Computed values

Task: estimate the HSE06 result for HfSiC2 (P63mc) (remark: doubtful: it includes the strain energy of another functional's geometry).
Answer: formation energy -0.14 eV per atom

Task: estimate the LDA result for S-site Se (site 3 of 3) in AgHg$_2$BS$_4$ (Pmn2$_1$) (1 in 16) (remark: doubtful: it includes the strain energy of another functional's geometry).
Answer: substitution energy 0.65 eV

Task: estimate the PBEsol result for intermetallic Nb$_8$Mn (I4/mmm).
Answer: bulk modulus 191 GPa

Q: What does LDA give for the (010) surface of YZr5N6 (C2/m) (4.9 Å film) (remark: doubtful: it includes the strain energy of another functional's geometry)?
A: The surface energy is 3.42 J/m².

Task: estimate the r²SCAN result for magnesium cadmium zinc oxide (MgCd$_3$Zn$_2$O$_6$) (Cm).
Answer: lattice constant a 18.30 Å, lattice constant b 3.402 Å and lattice constant c 5.324 Å

Task: estimate the OFR2 result for a neutral vacancy on the Ca sublattice (site 1 of 3) in ordered Sr$_{0.25}$Ca$_{0.75}$Mg (P4/mmm) (32-atom cell, from the pure elements) (remark: doubtful: it includes the strain energy of another functional's geometry).
Answer: formation energy 1.67 eV

Q: What does r²SCAN give for a neutral Sc-on-Hf antisite in Sc3HfCu2 (P4/mmm) (24-atom cell, from the pure elements)?
A: The formation energy is 0.07 eV.

Task: estimate the HSE06 result for TiRuRhAl (F-43m).
Answer: calculated band gap 0.47 eV

Q: What does SCAN give for indium gallium selenide (InGaSe$_3$) (Cc)?
A: The calculated band gap is 1.22 eV.

Q: What does HSE06 give for intermetallic Pd$_4$AuSn (100) (C2/m) (12.5 Å film)?
A: The calculated band gap is 0.00 eV.

Q: What does HSE06+D3 give for Bi$_2$Se$_2$Te (R3m)?
A: The volume is 30.7 Å³ per atom.
Experiment gives Bi2Se2Te (R-3m) a volume of 29.43 Å³/atom (diffraction).

Task: estimate the r²SCAN result for a neutral C interstitial in Mg6In2Ga (P-62m) (27-atom cell) (remark: doubtful).
Answer: density of states within about 0.4 eV of the Fermi level 0.328 states/eV per atom

Q: What does MS0 give for Sc-site Hf in intermetallic ScTiMn$_4$ (F-43m) (1 in 4) (remark: doubtful: it includes the strain energy of another functional's geometry)?
A: The substitution energy is -0.59 eV.

Q: What does PBEsol give for Ir-site Be (site 1 of 2) in intermetallic FeIr$_3$ (P4/mmm) (1 in 24)?
A: The substitution energy is -0.16 eV.

Task: estimate the r²SCAN result for neutral As on the Ga site in InGaAl4As6 (P3m1, trigonal) (48-atom supercell, referenced to the pure elements).
Answer: formation energy 2.15 eV

Task: estimate the r²SCAN+D3(BJ) result for ordered AlP$_{0.6}$As$_{0.4}$ (010) (Cm) (7.8 Å film).
Answer: electron affinity 4.24 eV

Q: What does r²SCAN+SOC give for Cu-site Pd in intermetallic Ni$_4$Cu$_4$Zn (I4/mmm) (1 in 12)?
A: The density of states within about 0.4 eV of the Fermi level is 1.002 states/eV per atom.

Q: What does r²SCAN+SOC give for intermetallic AuZn$_5$ (10-10) (P-62m) (8.2 Å film)?
A: The work function is 4.00 eV.

Q: What does r²SCAN give for the (110) surface of RhPt4Al5 (P4/m) (4.8 Å film)?
A: The work function is 4.60 eV.

Q: What does BEEF-vdW give for Mg-site Zn in intermetallic BaCaMg (I4mm) (1 in 9) (remark: doubtful: it includes the strain energy of another functional's geometry)?
A: The substitution energy is -0.34 eV.

Q: What does r²SCAN give for the (100) surface of indium aluminum antimonide (InAl$_2$Sb$_3$) (C2) (13.3 Å film)?
A: The surface energy is 0.55 J/m².

Q: What does LDA give for silver cadmium aluminum sulfide (AgCd$_2$AlS$_4$) (I-42m)?
A: The bulk modulus is 74 GPa.

Task: estimate the r²SCAN result for In$_3$NP$_2$ (Cm).
Answer: lattice constant a 17.02 Å, lattice constant b 3.956 Å and lattice constant c 8.005 Å

Q: What does LDA give for scandium indium telluride (Sc$_3$In$_2$Te$_6$) (C2/m)?
A: The density of states within about 0.4 eV of the Fermi level is 0.298 states/eV per atom.

Q: What does MACE-MPA-0 (machine-learned potential) give for ScTi3 (Cmcm)?
A: The shear modulus (Hill average) is 47.50 GPa, the Young's modulus (Hill average) is 123.5 GPa, the Poisson's ratio (Hill average) is 0.300, the longitudinal speed of sound in a polycrystal is 6.248 km/s, the transverse speed of sound in a polycrystal is 3.342 km/s and the elastic Debye temperature is 420.9 K.

Q: What does r²SCAN+rVV10 give for In-site Pb in cadmium indium aluminum oxide (Cd$_2$In$_3$AlO$_8$) (R-3m) (1 in 6)?
A: The substitution energy is 2.85 eV.

Q: What does LDA give for Ga-site Fe in D019 Mn$_3$Ga (1 in 6) (remark: not the ground state)?
A: The density of states within about 0.4 eV of the Fermi level is 1.341 states/eV per atom, the spin polarisation near the Fermi level is -2.67 %, the net spin moment of the cell is 58.17 μB and the largest spin moment on one atom is 3.159 μB.

Q: What does r²SCAN give for TaV$_2$Ir$_3$Rh$_3$Co$_3$ (P-1)?
A: The volume is 13.0 Å³ per atom.

Q: What does GFN1-xTB (tight binding) give for a sheet of ordered PtS$_{0.75}$Se$_{1.25}$?
A: The calculated widest gap near the Fermi level is 1.053 eV and the calculated gap between filled and empty levels is 1.053 eV.

Task: estimate the TM result for a neutral Sb-on-In antisite in InSb2O4Br (P4/mmm) (32-atom cell, from the pure elements) (remark: doubtful: it includes the strain energy of another functional's geometry).
Answer: formation energy 1.81 eV

Q: What does r²SCAN give for Sb substituting for Zr (12-fold site) in Zr5Te4 (I4/m) (1 in 15)?
A: The density of states within about 0.4 eV of the Fermi level is 0.556 states/eV per atom.

Task: estimate the SOGGA result for intermetallic Ta$_3$Ni$_4$ (I4/mmm) (remark: doubtful: it includes the strain energy of another functional's geometry).
Answer: formation energy -0.28 eV per atom